formula; space group; measured; method; volume [Å³/atom]
Sr3SnN; Pm-3m; -; r2SCAN+rVV10; 28.3
Na2Ta3O6; P6322; -; r2SCAN+rVV10; 11.8
Pt₂VMg; P4/mmm; -; r2SCAN; 15.0
Ga₃Na; I4̄m2; -; r2SCAN; 22.5
CdBa₅C₁₂O₁₂N₁₂; R3̄; -; r2SCAN+rVV10; 12.7
Ca2CuH3; Immm; -; r2SCAN; 14.0
BeNi₂Co₂B₄; Immm; -; r2SCAN; 8.1
Tl₂Pd; I4/mcm; volume = 21.58 Å³/atom (diffraction); PBEsol; 21.7
K2S3; Cmc21; volume = 27.08 Å³/atom (diffraction); r2SCAN+rVV10; 26.3
Na5Ir2(HF2)F10; C2; -; r2SCAN; 13.0
hafnium indium carbide MAX phase; -; -; r2SCAN+rVV10; 17.4
Ti₂Bi₂S₅; P6̄m2; -; r2SCAN+D4; 21.7
Pt3Al; Pm-3m; -; r2SCAN; 14.7
SrRh2Be4P2; P4/mmm; -; r2SCAN; 14.2
HgNa₂O₂; I4/mmm; volume = 15.58 Å³/atom (diffraction); r2SCAN; 15.4
Zn2PN3; Cmc21; -; r2SCAN; 10.4
NbSb; P6̄m2; -; r2SCAN; 21.2
NaPtH2; P4/mmm; -; r2SCAN; 11.1
Ag₂CsPS₄; C2/c; -; r2SCAN+rVV10; 25.1
HfSeIBr; Pnma; -; r2SCAN+rVV10; 32.1
Pt₂Sc₃Y₂; C2/c; -; r2SCAN; 23.8
Al₂CoZr₆; P6̄2m; -; r2SCAN; 20.2
Al2BP3O12; C2; -; r2SCAN; 15.4
SnSO₄Br₂; P1̄; -; r2SCAN+rVV10; 21.0
CaCd2Sb2; P-3m1; volume = 28.44 Å³/atom (diffraction); r2SCAN+rVV10; 28.4
orthorhombic TiHo₂O₅; -; -; r2SCAN; 13.2
Ca₆La₆O₂₇B₈; P6̄2m; -; r2SCAN; 12.4
Pb₃Ag₂Ca₃Li; P6̄m2; -; r2SCAN; 25.8
ZnIrMgLi; F4̄3m; -; PBEsol; 14.2
TiInLiS₄; Imma; -; r2SCAN; 20.5
PbLi₇Si₂; Cmmm; -; PBEsol; 15.5
Cu₂TeBr₆; R3̄; -; r2SCAN+rVV10; 27.7